| Compound | Symmetry | System | experiment | Theory | Remark | Result |
|---|---|---|---|---|---|---|
| magnesium metasilicate ilmenite | - | - | formation enthalpy -1490 kJ/mol (ilmenite, 298 K) | DFT-PBE | doubtful: it includes the strain energy of another functional's geometry | formation energy -2.68 eV per atom |
| PtNiSi2 | Pmn21 | -0.8% (100) biaxial strain | - | SevenNet-l3i5 (machine-learned potential) | - | energy relative to the unstrained cell 0.750 meV/atom; mean in-plane stress, positive in tension -1.082 GPa |
| silver(II) oxide | P42/mmc | +1.5% (001) biaxial strain | - | DFT-PBEsol | - | lowest optical phonon at the zone centre (negative if imaginary) 121.5 cm⁻¹ |
| lanthanum niobate | P-4m2 | - | - | DFT-PBE | doubtful | mean electron effective mass 0.69 electron masses |
| NbW | Cmm2 | - | - | DFT-PBE | - | volume 17.0 Å³ per atom |
| Pt3Hg3Sn2 | Pm | - | - | DFT-PBEsol | - | volume 20.0 Å³ per atom |
| ScFe6Ga6 | Immm | - | - | DFT (LDA) | - | density of states within about 0.4 eV of the Fermi level 0.663 states/eV per atom; spin polarisation near the Fermi level -22.64 %; largest spin moment on one atom 1.628 μB |
| zincblende aluminum antimonide | - | - | density 4.28 g/cm³, a = 6.136 Å (sphalerite, 298 K) | DFT-PBEsol | - | density 4.209 g/cm³; mean distance to the nearest neighbour 2.671 Å; lattice constant a 6.168 Å; shortest distance from Al to another atom 2.671 Å |
| Bi2MoN2O2 | P-6m2 | at 2.5 GPa | - | PW91 | - | density of states within about 0.2 eV of the Fermi level 0.435 states/eV per atom |
| ReSeTe | - | freestanding sheet | - | DFT (r2SCAN) | - | lowest optical phonon at the zone centre (negative if imaginary) 104.4 cm⁻¹ |
| Sb4Se2STe3 | Cm | +1.5% (010) biaxial strain | - | DFT-PBEsol | doubtful: the average over energy may be far from the value at the Fermi level itself, and can even change the other way | density of states within about 0.2 eV of the Fermi level 0.169 states/eV per atom |
| VSTe | P-3m1 | - | - | PBE+D3(BJ) | - | density 5.775 g/cm³; mean distance to the nearest neighbour 2.451 Å; lattice constant a 3.351 Å; lattice constant c 12.45 Å; mean distance from the V site to its 6 nearest neighbours 2.514 Å |
| TiTa2NbO8 | Cmmm | - | - | DFT (r2SCAN) | - | volume 11.5 Å³ per atom |
| Li2AgAuPd2O4 | Pmm2 | +1% (100) biaxial strain | - | DFT-PBE | - | volume 13.0 Å³ per atom |
| Fe2CoNiB2 | Fmm2 | - | - | SCAN | - | net magnetic moment 0.98 μB per atom |
| ordered Zr0.5Ti0.5As | P3m1 | ordering with P3m1 symmetry, 23% of pairs unlike | - | BLYP | - | formation energy -0.99 eV per atom |
| LuTiO3Cl | C2/m | (010) in-plane biaxial strain of +1.6%, no out-of-plane cell relaxation | - | DFT-PBE | - | mean in-plane stress, positive in tension 3.008 GPa |
| antimony telluride | C2/c | - | Sb2Te3 (layered quintuple-layer structure, R-3m): band gap 0.2 eV (scanning tunneling spectroscopy) | hybrid DFT (HSE06) | - | calculated band gap 0.00 eV |
| parascandolaite (potassium magnesium fluoride) | - | +2% (001) biaxial strain | KMgF3 (Pm-3m): highest zone-centre phonon 457 cm⁻¹ (at room temperature, by far-infrared reflectivity, on a single crystal) | DFT-PBEsol | without LO-TO splitting | highest zone-center phonon frequency 500 cm⁻¹ |
| Ca3PSb | Pmm2 | -2.25% (010) biaxial strain | - | DFT-PBEsol | doubtful: the gap is so narrow that the bands may be crossed or inverted | calculated band gap 0.06 eV |
| calcium selenogallate | I-4 | - | - | PET-OMAD-S (machine-learned potential) | without LO-TO splitting | highest zone-center phonon frequency 259 cm⁻¹ |
| Al4PAs3 | Pc | - | - | GFN1-xTB (tight binding) | - | bulk modulus 68 GPa |
| ordered CdS0.5Se0.5 | - | freestanding sheet | - | DFT-PBE | doubtful | electron affinity 4.69 eV |
| Hf3V2N5 | Immm | - | - | DFT-PBE | - | formation energy -1.40 eV per atom |
| AuAgI2 | R3m | - | - | PET-OMat-S (machine-learned potential) | without LO-TO splitting | highest zone-center phonon frequency 110 cm⁻¹ |
| Ga3N2As | Imm2 | under +2.25% shear between [100] and [010] | - | DFT-PBE | - | density of states within about 0.2 eV of the Fermi level 0.048 states/eV per atom; energy relative to the unstrained cell 1.037 meV/atom; shear stress 0.984 GPa |
| HfTiBN | R3m | -0.5% (0001) biaxial strain | - | DFT-PBE | - | lattice constant a 3.175 Å; lattice constant c 15.97 Å; density 8.979 g/cm³; mean distance to the nearest neighbour 2.235 Å; shortest distance from Ti to its first shell of neighbours 2.219 Å; longest distance from Ti to its first shell of neighbours 2.242 Å |
| Y2ScInN4 | R3m | under 4 GPa pressure | - | DFT-PBEsol | - | volume 12.8 Å³ per atom |
| Ce4AuAgCu2 | Pmmm | - | - | PET-OMat-S (machine-learned potential) | - | formation energy -0.20 eV per atom |
| SnSSe | - | sheet, +2.4% biaxial strain in its plane | - | hybrid DFT (HSE06) | doubtful | electron affinity 4.94 eV |
| TiSnO4 | Cmmm | - | - | SevenNet-l3i5 (machine-learned potential) | without LO-TO splitting | highest zone-center phonon frequency 725 cm⁻¹ |
| Ga2AlN3 | P63mc | - | Ga2AlN3 (alloy, P63mc): band gap 4.09 eV (film, photoluminescence peak) | PW91 | - | calculated smallest direct gap 2.834 eV |